Computed values

[N12] CaO, +0.8% biaxial strain in the (111) plane: cell volume per atom = 13.6 Å³/atom [experiment: unstrained CaO (Fm-3m): volume 13.95 Å³/atom (298 K, diffraction)]
[HISS] Mg2Pb2S5Sn in #160, +1.2% uniaxial strain along [0001]: cell volume per atom = 22.5 Å³/atom
[DFT (PBEsol)] Pb4HgSTe4 in R3m: cell volume per atom = 30.4 Å³/atom
[PET-OMAD-S (machine-learned potential)] P2Ru2Sr in #139: cell volume per atom = 17.7 Å³/atom
[DFT (PBEsol)] Mn3PtN in P-4m2: cell volume per atom = 11.3 Å³/atom [experiment: Mn3PtN (Pm-3m): volume 12.53 Å³/atom (diffraction)]
[r2SCAN meta-GGA] alpha-Ca: cell volume per atom = 43.3 Å³/atom [experiment: volume 43.63 Å³/atom (299 K, diffraction)]
[r²SCAN+D3(BJ)] MgCdZn2Te4 in R3m: cell volume per atom = 30.9 Å³/atom
[vdW-DF3-opt2] Li2S2Se2SiZn in #5: cell volume per atom = 20.6 Å³/atom
[rev-vdW-DF2] InLuMg2Y2 in #164, -0.75% biaxial strain in the (0001) plane: cell volume per atom = 25.7 Å³/atom
[HSE06 hybrid DFT] L12 NbZn3 in Pm-3m: cell volume per atom = 15.1 Å³/atom [experiment: volume 15.22 Å³/atom (diffraction)]
[SCAN+rVV10] AlGeP in P3m1: cell volume per atom = 21.1 Å³/atom
[HSE06 hybrid DFT] CdHg2SeTe2 in #44, at 3 GPa: cell volume per atom = 31.3 Å³/atom
[PET-OMat-S (machine-learned potential)] PdV2 in #129, at 2 GPa: cell volume per atom = 13.9 Å³/atom
[r2SCAN meta-GGA] γ-AlTi: cell volume per atom = 16.0 Å³/atom
[PBEsol0+SOC] Al4GeHfO10 in #38: cell volume per atom = 10.2 Å³/atom
[vdW-DF3-opt1] K2NbO6Sb in #225: cell volume per atom = 12.6 Å³/atom
[MS0] Cd3Hg2S6Zn in #156: cell volume per atom = 24.8 Å³/atom
[r2SCAN meta-GGA] Nb4Ti in #12: cell volume per atom = 17.8 Å³/atom
[PBE0] Ge2In2O7 in #227: cell volume per atom = 10.4 Å³/atom [experiment: Ge2In2O7 (C2/m): volume 12.54 Å³/atom (diffraction)]
[PET-MAD-S 1.6 (machine-learned potential)] AlCOSc in #186, -1.6% uniaxial strain along [1-100]: cell volume per atom = 11.5 Å³/atom [experiment: unstrained AlCOSc (R-3m): volume 11.55 Å³/atom (293 K, diffraction)]
[SG4] CHf3N3Zr in #221: cell volume per atom = 11.6 Å³/atom
[BEEF-vdW] AsBaPt2 in #122, at 1 GPa: cell volume per atom = 28.4 Å³/atom
[PBEsol+U] spinel Fe2O4Pb (remark: not the ground state): cell volume per atom = 12.8 Å³/atom
[rVV10] Cl4Si in #121: cell volume per atom = 27.0 Å³/atom
[PET-OMAD-S (machine-learned potential)] HgNa2Se2 in #139: cell volume per atom = 29.1 Å³/atom
[HSE06 hybrid DFT] SrAl in P63/mmc: cell volume per atom = 37.2 Å³/atom
[MACE-MPA-0 (machine-learned potential)] MnRh2Al3 in P4/mmm: cell volume per atom = 13.3 Å³/atom
[PET-OMat-S (machine-learned potential)] BCaRh2Zn2 in #123: cell volume per atom = 16.2 Å³/atom
[PET-OMat-S+D3(BJ) (machine-learned potential)] Cl6PtSe2 in #2: cell volume per atom = 26.9 Å³/atom
[DFT (PBEsol)] Hg2PbSTe3Zn in #25: cell volume per atom = 32.8 Å³/atom
[HSE06 hybrid DFT] Co2FeNiZr2 in #12 (remark: doubtful): cell volume per atom = 14.9 Å³/atom
[DFT-LDA] CoFCl in P21/m (remark: doubtful: it relaxed to a cell whose proportions differ from the given one's by over 8%): cell volume per atom = 14.0 Å³/atom